First-principles data

crystal	space group	functional	result	measured
C44H26	P-1	r2SCAN+rVV10	bandgap pressure coefficient αP -155 meV/GPa; computed volumetric deformation potential of the energy gap 1.96 eV; computed rate of change of the minimum vertical gap with the natural logarithm of volume 2.06 eV; bulk modulus (K) 12.6 GPa	-
KC3O3	Fddd	DFT-r2SCAN	bandgap pressure coefficient αP -68.5 meV/GPa; computed volumetric deformation potential of the energy gap 1.28 eV; computed rate of change of the minimum vertical gap with the natural logarithm of volume 0.90 eV; bulk modulus (K) 18.7 GPa	-
Hf2N2O	#1	DFT-r2SCAN	bandgap pressure coefficient αP -6.3 meV/GPa; computed volumetric deformation potential of the energy gap 1.42 eV; computed rate of change of the minimum vertical gap with the natural logarithm of volume 1.07 eV; bulk modulus (K) 225 GPa	-
MgO5SiV	#1	r2SCAN+U	bandgap pressure coefficient αP -35.7 meV/GPa; computed volumetric deformation potential of the energy gap 4.12 eV; computed rate of change of the minimum vertical gap with the natural logarithm of volume 4.09 eV; logarithmic volume derivative of the magnetic moment 0.31; bulk modulus (K) 116 GPa	-
C3H3NO2S2	#14	r2SCAN+rVV10	bandgap pressure coefficient αP -125 meV/GPa; computed volumetric deformation potential of the energy gap 1.91 eV; computed rate of change of the minimum vertical gap with the natural logarithm of volume 1.64 eV; bulk modulus (K) 15.3 GPa	-
ScIn(AsO4)2	I-4m2	DFT-r2SCAN	bandgap pressure coefficient αP 47.0 meV/GPa; computed volumetric deformation potential of the energy gap -7.13 eV; computed rate of change of the minimum vertical gap with the natural logarithm of volume -6.99 eV; bulk modulus (K) 152 GPa	-
CsZn4P3	P4/mmm	DFT-r2SCAN	bandgap pressure coefficient αP 12.4 meV/GPa; computed volumetric deformation potential of the energy gap -0.52 eV; computed rate of change of the minimum vertical gap with the natural logarithm of volume -0.52 eV; bulk modulus (K) 41.8 GPa	-
GeHfTe4	#36	r2SCAN+rVV10	bandgap pressure coefficient αP -86.5 meV/GPa; computed volumetric deformation potential of the energy gap 2.24 eV; computed rate of change of the minimum vertical gap with the natural logarithm of volume 2.78 eV; bulk modulus (K) 25.9 GPa	-
BiCu2LaO2Se2	#99	DFT-r2SCAN	bandgap pressure coefficient αP 65.1 meV/GPa; computed volumetric deformation potential of the energy gap -5.20 eV; computed rate of change of the minimum vertical gap with the natural logarithm of volume -5.40 eV; bulk modulus (K) 79.9 GPa	-
CuO4Tc	#63	DFT-r2SCAN	bandgap pressure coefficient αP 14.3 meV/GPa; computed volumetric deformation potential of the energy gap -0.55 eV; computed rate of change of the minimum vertical gap with the natural logarithm of volume 0.65 eV; bulk modulus (K) 38.5 GPa	-
B6MnO18Sr6Y	#2	r2SCAN+U	bandgap pressure coefficient αP 2.0 meV/GPa; computed volumetric deformation potential of the energy gap -0.17 eV; computed rate of change of the minimum vertical gap with the natural logarithm of volume -0.25 eV; logarithmic volume derivative of the magnetic moment 0.16; bulk modulus (K) 85.0 GPa	-
I3Mn2O5Sb3	#2	r2SCAN+U+rVV10	bandgap pressure coefficient αP -74.6 meV/GPa; computed volumetric deformation potential of the energy gap 1.39 eV; computed rate of change of the minimum vertical gap with the natural logarithm of volume 1.44 eV; logarithmic volume derivative of the magnetic moment 0.02; bulk modulus (K) 18.6 GPa	-
rhombohedral Sb2Te3	#166	r2SCAN+rVV10	bandgap pressure coefficient αP -146 meV/GPa; computed volumetric deformation potential of the energy gap 4.13 eV; computed rate of change of the minimum vertical gap with the natural logarithm of volume 4.13 eV; bulk modulus (K) 28.3 GPa	bulk modulus = 44.8 GPa (single crystal)
Ba2HfTe5Zn	#36	r2SCAN+rVV10	bandgap pressure coefficient αP -61.6 meV/GPa; computed volumetric deformation potential of the energy gap 2.09 eV; computed rate of change of the minimum vertical gap with the natural logarithm of volume 1.86 eV; bulk modulus (K) 34.0 GPa	-
CaIrO6Pt	#163	DFT-r2SCAN	bandgap pressure coefficient αP -1.7 meV/GPa; computed volumetric deformation potential of the energy gap 0.17 eV; computed rate of change of the minimum vertical gap with the natural logarithm of volume 0.05 eV; logarithmic volume derivative of the magnetic moment 0.19; bulk modulus (K) 97.5 GPa	-
CrMgO6Y2	#2	r2SCAN+U	bandgap pressure coefficient αP -2.4 meV/GPa; computed volumetric deformation potential of the energy gap 0.38 eV; computed rate of change of the minimum vertical gap with the natural logarithm of volume 0.36 eV; logarithmic volume derivative of the magnetic moment 0.35; bulk modulus (K) 161 GPa	-
CoCr3Mg2S8	#166	DFT-r2SCAN	bandgap pressure coefficient αP -12.1 meV/GPa; computed volumetric deformation potential of the energy gap 1.10 eV; computed rate of change of the minimum vertical gap with the natural logarithm of volume 1.01 eV; logarithmic volume derivative of the magnetic moment 0.37; bulk modulus (K) 91.3 GPa	-
Cl6Rb3Tl	#14	r2SCAN+rVV10	bandgap pressure coefficient αP 12.8 meV/GPa; computed volumetric deformation potential of the energy gap -0.25 eV; computed rate of change of the minimum vertical gap with the natural logarithm of volume -0.25 eV; bulk modulus (K) 19.1 GPa	-
I3S24Sb	#160	r2SCAN+rVV10	bandgap pressure coefficient αP -148 meV/GPa; computed volumetric deformation potential of the energy gap 1.61 eV; computed rate of change of the minimum vertical gap with the natural logarithm of volume 1.74 eV; bulk modulus (K) 10.9 GPa	-
F7In3Si	#8	r2SCAN+rVV10	bandgap pressure coefficient αP -203 meV/GPa; computed volumetric deformation potential of the energy gap 4.81 eV; computed rate of change of the minimum vertical gap with the natural logarithm of volume 4.61 eV; bulk modulus (K) 23.7 GPa	-
Ca3S7Sn2	#173	r2SCAN+rVV10	bandgap pressure coefficient αP 28.7 meV/GPa; computed volumetric deformation potential of the energy gap -1.30 eV; computed rate of change of the minimum vertical gap with the natural logarithm of volume -1.39 eV; bulk modulus (K) 45.4 GPa	-
Ca3VN3	Cmcm	DFT-r2SCAN	bandgap pressure coefficient αP -5.2 meV/GPa; computed volumetric deformation potential of the energy gap 0.49 eV; computed rate of change of the minimum vertical gap with the natural logarithm of volume -1.26 eV; bulk modulus (K) 94.4 GPa	-
B13C2Li	#74	DFT-r2SCAN	bandgap pressure coefficient αP 0.3 meV/GPa; computed volumetric deformation potential of the energy gap -0.06 eV; computed rate of change of the minimum vertical gap with the natural logarithm of volume 0.63 eV; bulk modulus (K) 206 GPa	-
AgBiSCl2	Cmcm	DFT-r2SCAN	bandgap pressure coefficient αP 27.7 meV/GPa; computed volumetric deformation potential of the energy gap -1.08 eV; computed rate of change of the minimum vertical gap with the natural logarithm of volume -1.08 eV; bulk modulus (K) 39.1 GPa	-
LaPO4	P21/c	DFT-r2SCAN	bandgap pressure coefficient αP 55.4 meV/GPa; computed volumetric deformation potential of the energy gap -6.27 eV; computed rate of change of the minimum vertical gap with the natural logarithm of volume -6.38 eV; bulk modulus (K) 113 GPa	bulk modulus = 117 GPa (polycrystal)
Ga2MnS3Te	#1	DFT-r2SCAN	bandgap pressure coefficient αP -39.1 meV/GPa; computed volumetric deformation potential of the energy gap 1.59 eV; logarithmic volume derivative of the magnetic moment 0.06; bulk modulus (K) 40.6 GPa	-
BaF7GaMn	#15	r2SCAN+U	bandgap pressure coefficient αP -2.1 meV/GPa; computed volumetric deformation potential of the energy gap 0.15 eV; computed rate of change of the minimum vertical gap with the natural logarithm of volume 0.21 eV; logarithmic volume derivative of the magnetic moment 0.02; bulk modulus (K) 70.7 GPa	-
AlCrHfRu	#216	DFT-r2SCAN	bandgap pressure coefficient αP 8.5 meV/GPa; computed volumetric deformation potential of the energy gap -1.43 eV; computed rate of change of the minimum vertical gap with the natural logarithm of volume -1.61 eV; logarithmic volume derivative of the magnetic moment 0.85; bulk modulus (K) 169 GPa	-
Co3LaO6	#12	r2SCAN+U	bandgap pressure coefficient αP 6.0 meV/GPa; computed volumetric deformation potential of the energy gap -0.98 eV; computed rate of change of the minimum vertical gap with the natural logarithm of volume -0.64 eV; bulk modulus (K) 162 GPa	-
Fr2RbTaTe4	#121	r2SCAN+rVV10	bandgap pressure coefficient αP -53.1 meV/GPa; computed volumetric deformation potential of the energy gap 0.67 eV; computed rate of change of the minimum vertical gap with the natural logarithm of volume 0.67 eV; bulk modulus (K) 12.6 GPa	-
FeGeO3	#15	r2SCAN+U	bandgap pressure coefficient αP -25.0 meV/GPa; computed volumetric deformation potential of the energy gap 2.38 eV; computed rate of change of the minimum vertical gap with the natural logarithm of volume 2.32 eV; logarithmic volume derivative of the magnetic moment 0.01; bulk modulus (K) 95.2 GPa	FeGeO3 (phase not stated): bulk modulus = 90 GPa
BiLaO4	#88	DFT-r2SCAN	bandgap pressure coefficient αP 6.3 meV/GPa; computed volumetric deformation potential of the energy gap -0.70 eV; computed rate of change of the minimum vertical gap with the natural logarithm of volume -1.87 eV; bulk modulus (K) 110 GPa	-